First-principles data

DFT (LDA) predicts that rock-salt HfN in Fm-3m (+0.5% biaxial strain in the (001) plane) has a mean atomic volume of 11.2 Å³/atom. In the lab, unstrained HfN (Fm-3m) shows a volume of 11.53 Å³/atom (diffraction).
r²SCAN+rVV10 gives AlB3N4 in Imm2 a mean atomic volume of 9.9 Å³/atom.